DFT results

1. barium lanthanum nickel silicide (Ba2La3Ni3Si4) (P-62m): DFT (PBE) atomic volume 25.0 Å3/atom
2. HfTiGe2Si2 (F222), biaxial ε∥ = -0.8%, (010) plane: DFT (PBEsol) atomic volume 15.8 Å3/atom
3. magnesium zinc oxide (Mg2ZnO3) (C2/m): DFT (PBE) atomic volume 9.8 Å3/atom
4. cobalt tungsten phosphide (CoWP) (Pnma), +2% strain applied along the [010] axis: PET-OMat-S (machine-learned potential) atomic volume 12.3 Å3/atom
5. nickel platinum silicide (Ni3PtSi4) (Pm), -2.4% strain applied along the [001] axis: DFT (PBEsol) atomic volume 12.5 Å3/atom
6. In3GaSb2P2 (Cmm2), at p = 3 GPa: PET-MAD-S 1.6 (machine-learned potential) atomic volume 27.2 Å3/atom
7. GeSiO4 (C2), biaxial ε∥ = +3%, (010) plane: DFT (PBE) atomic volume 17.1 Å3/atom
8. Sn2GeSi (P-4m2), biaxial ε∥ = -1%, (001) plane: PBE+D3 atomic volume 28.2 Å3/atom
9. lithium manganese sulfide (LiMn2S4) (Fd-3m): MACE-MPA-0 (machine-learned potential) atomic volume 17.5 Å3/atom
10. GeSnO3 (Amm2): DFT (PBE) atomic volume 13.9 Å3/atom
11. intermetallic AgCuAl3 (P2/m), -0.5% strain applied along the [100] axis: DFT (PBEsol) atomic volume 16.2 Å3/atom
12. thallium bismuth telluride (TlBiTe2) (R-3m): r2SCAN meta-GGA atomic volume 35.7 Å3/atom
13. lanthanum oxide (LaO2) (Fm-3m), at p = 4 GPa: rSCAN atomic volume 15.2 Å3/atom
14. tin tungsten selenide (SnWSe4) (P2/m), at p = 3 GPa: optB88-vdW atomic volume 23.6 Å3/atom
15. intermetallic ZnAl2 (I4/mmm), at p = 4 GPa: r2SCAN meta-GGA atomic volume 14.9 Å3/atom
16. tungsten molybdenum oxide (W3MoO12) (Pmm2), +1.5% strain applied along the [010] axis: SevenNet-0 (machine-learned potential) atomic volume 14.5 Å3/atom
17. Hf2HF (P-4m2), at p = 6 GPa: PET-OMat-S (machine-learned potential) atomic volume 13.3 Å3/atom
18. Cu3AsS4 (Pmn21), biaxial ε∥ = -0.5%, (001) plane: PET-OMat-S (machine-learned potential) atomic volume 18.5 Å3/atom [measured: unstrained Cu3AsS4 (Pmn21): volume = 18.46 Å³/atom (diffraction)]
19. M'-type LuTaO4, -1% strain applied along the [010] axis: PET-MAD-S 1.6 (machine-learned potential) atomic volume 11.7 Å3/atom [measured: unstrained LuTaO4 (P2/c): volume = 11.92 Å³/atom (diffraction)]
20. Ge3As4 (P-43m): PET-OMat-S (machine-learned potential) atomic volume 24.2 Å3/atom
21. gallium aluminum arsenide (GaAl5As6) (Pmm2): DFT (PBEsol) atomic volume 22.9 Å3/atom
22. intermetallic KBa6Sc (P-6m2): PET-MAD-S 1.6 (machine-learned potential) atomic volume 55.6 Å3/atom
23. tetragonal CsAuCl3 perovskite (I4/mmm), +0.8% strain applied along the [001] axis: MACE-MPA-0+D3(BJ) (machine-learned potential) atomic volume 30.5 Å3/atom [measured: unstrained CsAuCl3 (I4/mmm): volume = 30.49 Å³/atom (diffraction)]
24. Mo2SSe3 (P-3m1), P-3m1 order with 5% unlike pairs: PET-OMAD-S+D3(BJ) (machine-learned potential) atomic volume 18.1 Å3/atom
25. Cd2STe (Cm), +2% biaxial strain in the (010) plane: Stillinger-Weber (force field) atomic volume 29.8 Å3/atom
26. Al2PCl (R-3m): DFT (PBEsol) atomic volume 18.9 Å3/atom
27. Ti2TaVSi4 (Pmmm), +1.2% uniaxial strain along [100]: PET-OMat-S (machine-learned potential) atomic volume 14.6 Å3/atom
28. tantalum niobium oxide (TaNbO5) (P21/m): DFT (PBEsol) atomic volume 13.8 Å3/atom
29. Y2Sc2AlIn3N8 (P2), +0.75% strain applied along the [001] axis: CHGNet 0.3.0 (machine-learned potential) atomic volume 12.8 Å3/atom
30. indium gallium selenide (In3GaSe4) (P3m1), -1% strain applied along the [1-100] axis: MACE-MPA-0+D3(BJ) (machine-learned potential) atomic volume 28.8 Å3/atom
31. AgCrSeTe (R3m), at p = 2 GPa: DFT (PBEsol) atomic volume 25.1 Å3/atom
32. ZrTiSi2 (P21/m), +0.5% biaxial strain in the (010) plane: DFT (PBE) atomic volume 16.5 Å3/atom